First-principles data

Q: What does r2SCAN give for TiTaCo (Fmmm) (+4.5% biaxial strain in the (010) plane)?
A: The a-axis length is 5.265 Å, the unit-cell parameter b is 7.978 Å, the lattice constant c is 8.853 Å, the density ρ is 10.28 g/cm³, the average nearest-neighbor distance is 2.560 Å and the shortest Co–X distance (X in the first shell) is 2.512 Å.

Q: What does r2SCAN give for SrSbS4 (P-1, #2)?
A: The a-axis length is 5.563 Å, the unit-cell parameter b is 6.984 Å, the lattice constant c is 8.451 Å, the density ρ is 3.602 g/cm³, the average nearest-neighbor distance is 2.427 Å and the shortest S–X distance (X in the first shell) is 2.075 Å.

Task: estimate the PBEsol result for Sr2FeCrSe6 (Fm-3m) (at 2 GPa).
Answer: a-axis length 9.611 Å, density ρ 5.663 g/cm³, average nearest-neighbor distance 2.593 Å, shortest Cr–X distance (X in the first shell) 2.418 Å, longest Cr–neighbour distance in the first coordination sphere 2.418 Å and volumetric strain -3.005 %

Q: What does r2SCAN give for Zn2Pb2SnSe5 (I4/mmm, #139) (pressure: 4 GPa)?
A: The a-axis length is 4.090 Å, the lattice constant c is 28.10 Å, the density ρ is 7.480 g/cm³, the average nearest-neighbor distance is 2.639 Å and the average nearest-neighbor distance at the 6-coordinate Zn site is 2.778 Å.

Task: estimate the r2SCAN result for Al6N3As2Sb (Cm, #8).
Answer: a-axis length 11.94 Å, unit-cell parameter b 3.533 Å, lattice constant c 10.22 Å, density ρ 4.019 g/cm³, average nearest-neighbor distance 2.053 Å and lattice parameter β (conventional cell) 114.3 degrees

Q: What does r2SCAN give for GaAl3As2P2 (Pm, #6) (-4.5% [010] uniaxial strain)?
A: The a-axis length is 5.670 Å, the unit-cell parameter b is 3.764 Å, the lattice constant c is 7.890 Å, the density ρ is 3.575 g/cm³, the average nearest-neighbor distance is 2.369 Å and the shortest Al–X distance (X in the first shell) is 2.351 Å.

In experiments on Fe0.9Ge0.1 (α solid solution, Im-3m), the density is 7.97 g/cm³ (heat treated at 1000 C).
Task: estimate the PBEsol result for Fe9Ge (C2/m, #12).
Answer: a-axis length 11.95 Å, unit-cell parameter b 3.978 Å, lattice constant c 4.879 Å, density ρ 8.553 g/cm³, average nearest-neighbor distance 2.416 Å and lattice parameter β (conventional cell) 105.7 degrees

In the lab, NiTi (P-3) shows a = 7.341, c = 5.27 Å (diffraction). In the lab, NiTi (phase not stated) shows a density of 6.45 g/cm³ (near-equiatomic alloy).
Task: estimate the r2SCAN result for R-phase NiTi (P-3, #147).
Answer: a-axis length 7.212 Å, lattice constant c 5.329 Å, density ρ 6.634 g/cm³, average nearest-neighbor distance 2.464 Å, shortest Ni–X distance (X in the first shell) 2.387 Å and longest Ni–neighbour distance in the first coordination sphere 3.040 Å

Q: What does PBEsol give for Co5AlCu (I4mm, #107) (-0.8% equibiaxial strain in (001))?
A: The a-axis length is 2.536 Å, the lattice constant c is 23.55 Å, the density ρ is 8.447 g/cm³, the average nearest-neighbor distance is 2.430 Å, the shortest Al–X distance (X in the first shell) is 2.468 Å and the longest Al–neighbour distance in the first coordination sphere is 2.536 Å.

Task: estimate the r2SCAN result for RhPt8 (I4/mmm).
Answer: a-axis length 8.332 Å, lattice constant c 3.920 Å, density ρ 20.30 g/cm³, average nearest-neighbor distance 2.758 Å, shortest Pt–X distance (X in the first shell) 2.752 Å and longest Pt–neighbour distance in the first coordination sphere 2.807 Å

Q: What does PBEsol give for CuAgBiO3 (Pc, #7)?
A: The a-axis length is 6.147 Å, the unit-cell parameter b is 5.910 Å, the lattice constant c is 10.74 Å, the density ρ is 8.501 g/cm³, the average nearest-neighbor distance is 2.035 Å and the lattice parameter β (conventional cell) is 120.9 degrees.

Task: estimate the r2SCAN result for TaV2C2 (R-3m).
Answer: a-axis length 3.023 Å, lattice constant c 21.04 Å, density ρ 9.180 g/cm³ and average nearest-neighbor distance 2.065 Å

Task: estimate the PBEsol result for NpSi3 (P4/mmm).
Answer: a-axis length 3.975 Å, lattice constant c 3.923 Å, density ρ 8.609 g/cm³, average nearest-neighbor distance 2.792 Å, shortest Np–X distance (X in the first shell) 2.792 Å and longest Np–neighbour distance in the first coordination sphere 2.811 Å

As measured, unstrained Cr2Al (I4/mmm) has a density of 5.633 g/cm³ (X-ray). As measured, unstrained Cr2Al (MoSi2 type, I4/mmm) has a = 3.001, c = 8.637 Å.
Task: estimate the r2SCAN result for C11b Cr2Al (I4/mmm, #139) (+0.5% [001] uniaxial strain).
Answer: a-axis length 2.926 Å, lattice constant c 8.680 Å, density ρ 5.855 g/cm³, average nearest-neighbor distance 2.443 Å, shortest Al–X distance (X in the first shell) 2.620 Å and longest Al–neighbour distance in the first coordination sphere 2.926 Å

Experimentally, HfS2 (P-3m1) has a = 3.63, c = 5.86 Å (1T layered) and a density of 6.18 g/cm³ (pycnometry).
Q: What does HSE06+D3 give for 1T-HfS2 (P-3m1, #164)?
A: The a-axis length is 3.616 Å, the lattice constant c is 6.023 Å, the density ρ is 5.907 g/cm³, the average nearest-neighbor distance is 2.532 Å, the shortest S–X distance (X in the first shell) is 2.532 Å and the longest S–neighbour distance in the first coordination sphere is 2.532 Å.

As measured, C4HN5 (P21/c) has a = 6.016, b = 11.217, c = 7.562 Å (single crystal, 200 K, single-crystal X-ray diffraction, on the paper's own axes).
Task: estimate the r²SCAN+D3(BJ) result for C4HN5 (P2_1/c, #14).
Answer: a-axis length 5.986 Å, unit-cell parameter b 10.93 Å, lattice constant c 7.513 Å, density ρ 1.613 g/cm³, average nearest-neighbor distance 1.196 Å and lattice parameter β (conventional cell) 94.12 degrees

Task: estimate the HSE06 result for ordered Ga0.625Al0.375P (Amm2, #38) (-3% [001] uniaxial strain).
Answer: a-axis length 3.901 Å, unit-cell parameter b 15.61 Å, lattice constant c 10.60 Å, density ρ 3.485 g/cm³, average nearest-neighbor distance 2.357 Å and shortest Ga–X distance (X in the first shell) 2.358 Å

Task: estimate the r2SCAN result for Sc2Pd3Ag (P4mm) (+1% biaxial strain in the (001) plane).
Answer: a-axis length 3.451 Å, lattice constant c 8.801 Å, density ρ 8.193 g/cm³, average nearest-neighbor distance 2.797 Å, shortest Pd–X distance (X in the first shell) 2.746 Å and longest Pd–neighbour distance in the first coordination sphere 3.451 Å

Q: What does r2SCAN give for Hf3CdC2 (P63/mmc) (+2.4% biaxial strain in the (11-20) plane)?
A: The a-axis length is 3.340 Å, the lattice constant c is 20.75 Å, the density ρ is 11.32 g/cm³, the average nearest-neighbor distance is 2.418 Å, the shortest Hf–X distance (X in the first shell) is 2.226 Å and the longest Hf–neighbour distance in the first coordination sphere is 2.400 Å.

Q: What does PBEsol give for CmPt2 (Fd-3m, #227)?
A: The a-axis length is 7.629 Å, the density ρ is 19.06 g/cm³, the average nearest-neighbor distance is 2.852 Å, the shortest Pt–X distance (X in the first shell) is 2.697 Å and the longest Pt–neighbour distance in the first coordination sphere is 2.697 Å.

Task: estimate the HSE06 result for ordered GaAs0.2Sb0.8 (I-4, #82).
Answer: a-axis length 9.553 Å, lattice constant c 6.044 Å, density ρ 5.482 g/cm³, average nearest-neighbor distance 2.564 Å, shortest Ga–X distance (X in the first shell) 2.485 Å and longest Ga–neighbour distance in the first coordination sphere 2.660 Å

Task: estimate the PBEsol result for Mn3Fe3PdNi (Cmcm, #63) (pressure: 1.5 GPa).
Answer: a-axis length 8.015 Å, unit-cell parameter b 8.064 Å, lattice constant c 5.822 Å, density ρ 8.782 g/cm³, average nearest-neighbor distance 2.451 Å and shortest Ni–X distance (X in the first shell) 2.419 Å

In the lab, TeVO4 (P21/c) shows a = 4.34, b = 13.494, c = 5.445 Å (monoclinic beta, 10 K, synchrotron powder XRD, on the paper's own axes).
Task: estimate the r2SCAN result for alpha-TeVO4.
Answer: a-axis length 5.090 Å, unit-cell parameter b 4.931 Å, lattice constant c 12.66 Å, density ρ 5.275 g/cm³, average nearest-neighbor distance 1.843 Å and lattice parameter β (conventional cell) 106.0 degrees

Task: estimate the r2SCAN result for Hg4Zn4SeSTe6 (P1) (+1.2% biaxial strain in the (001) plane).
Answer: a-axis length 8.539 Å, unit-cell parameter b 8.546 Å, lattice constant c 8.707 Å, density ρ 6.633 g/cm³, average nearest-neighbor distance 2.596 Å and shortest Se–X distance (X in the first shell) 2.480 Å